With PBEsol, we obtain for Ga2ZnNi (space group P-3m1, trigonal) (under 4 GPa pressure) a mean atomic volume of 14.8 A^3/atom.

Calculations on Zr7HfN8 (space group C2/m, monoclinic) with r2SCAN yield a mean atomic volume of 12.0 A^3/atom.

Calculations on AlCaSiH (space group P3m1, trigonal) with rVV10 yield a mean atomic volume of 17.6 A^3/atom.

Calculations on tetragonal lead titanate (space group P4mm, tetragonal) with PBEsol yield a mean atomic volume of 12.6 A^3/atom. Measurements on it find a volume of 12.63 Å³/atom (diffraction).

Calculations on Rh6MoNb (space group P-6m2, hexagonal) with SevenNet-0 (machine-learned potential) yield a mean atomic volume of 14.7 A^3/atom.

With LDA, we obtain for Ni2GeSi (space group Pmm2, orthorhombic) (uniaxial strain ε = +1.6% along [100]) a mean atomic volume of 11.7 A^3/atom.

With MACE-MPA-0 (machine-learned potential), we obtain for double perovskite InAgCs2F6 a mean atomic volume of 19.9 A^3/atom.

Calculations on V2GdNdO6 (space group P4/mmm, tetragonal) with MACE-MPA-0 (machine-learned potential) yield a mean atomic volume of 12.1 A^3/atom.

Calculations on Tl3ClBr2 (space group P-6m2, hexagonal) with r2SCAN yield a mean atomic volume of 35.6 A^3/atom.

With PBEsol, we obtain for VTi2HfO8 (space group Pmmm, orthorhombic) (uniaxial strain ε = -3% along [001]) a mean atomic volume of 10.5 A^3/atom.

With SCAN, we obtain for LaLi3 (space group Fm-3m, cubic) a mean atomic volume of 26.5 A^3/atom.

With PBEsol, we obtain for SnCd4Se4Te (space group R3m, rhombohedral) a mean atomic volume of 24.1 A^3/atom.

With PBE, we obtain for palladium a mean atomic volume of 15.3 A^3/atom. Measurements on it find a volume of 14.71 Å³/atom (diffraction).

With PBE, we obtain for FeMg6LiO8 (space group P4/mmm, tetragonal) a mean atomic volume of 9.4 A^3/atom.

Calculations on Mo5Nb2Ti (space group Cm, monoclinic) (under biaxial strain of -0.8% in the (001) plane) with PBE yield a mean atomic volume of 16.2 A^3/atom.

With PBE, we obtain for Zr2Mn4Si5 (space group Ibam, orthorhombic) a mean atomic volume of 13.8 A^3/atom.

Calculations on hollandite-type Ir4KO8 (space group I4/m, tetragonal) with PET-OMAD-S (machine-learned potential) yield a mean atomic volume of 12.0 A^3/atom. In the lab, it shows a volume of 12.23 Å³/atom (110 K, diffraction).

Calculations on molybdenum (uniaxial strain ε = +1.2% along [111]) with PET-OMAD-S (machine-learned potential) yield a mean atomic volume of 15.4 A^3/atom. In experiments on unstrained Mo (Im-3m), the volume is 15.57 Å³/atom (diffraction).

With MEAM (force field), we obtain for Ni2Pd (space group P-3m1, trigonal) (uniaxial strain ε = +2% along [0001]) a mean atomic volume of 12.6 A^3/atom.

With PET-OMat-S (machine-learned potential), we obtain for AlIn3P4 (space group P-43m) (+2% uniaxial strain along [110]) a mean atomic volume of 25.1 A^3/atom.

With PBE+U, we obtain for Mn2BiGaO5 (space group P63/mmc) a mean atomic volume of 14.2 A^3/atom.

With WC, we obtain for AlInCu2O4 (space group P-3m1, trigonal) a mean atomic volume of 11.9 A^3/atom.

With PET-MAD-S 1.6 (machine-learned potential), we obtain for Hf3SiSe8 (space group C2/m, monoclinic) a mean atomic volume of 24.1 A^3/atom.

Calculations on WZrC2 (space group P-6m2, hexagonal) with PBE yield a mean atomic volume of 11.7 A^3/atom.

With r2SCAN, we obtain for PdPtSi (space group P-62m) a mean atomic volume of 14.4 A^3/atom.

Calculations on zirconium silicate (space group P2_1/c, monoclinic) with PET-OMat-S (machine-learned potential) yield a mean atomic volume of 10.3 A^3/atom. In experiments on ZrSiO4 (I41/amd), the volume is 10.93 Å³/atom (diffraction).

Calculations on TiCoCuO4 (space group Imma, orthorhombic) (under biaxial strain of -1% in the (001) plane) with PBEsol yield a mean atomic volume of 9.8 A^3/atom.

Calculations on Hf3MoN4 (space group Imm2) with LDA yield a mean atomic volume of 10.7 A^3/atom.

Calculations on TiSnS4 (space group P-3m1) with PBE+D3(BJ) yield a mean atomic volume of 20.4 A^3/atom.

Calculations on GaAlSb2 (space group P-4m2, tetragonal) with PBE+D4 yield a mean atomic volume of 29.1 A^3/atom.

With PET-OMat-S (machine-learned potential), we obtain for FeB-type CuLa (remark: doubtful: it relaxed to a cell whose proportions differ from the given one's by over 8%) a mean atomic volume of 24.8 A^3/atom.

With r2SCAN, we obtain for ErS (space group Fm-3m) (remark: not the ground state) a mean atomic volume of 21.1 A^3/atom. Experiment gives it a volume of 20.15 Å³/atom (diffraction).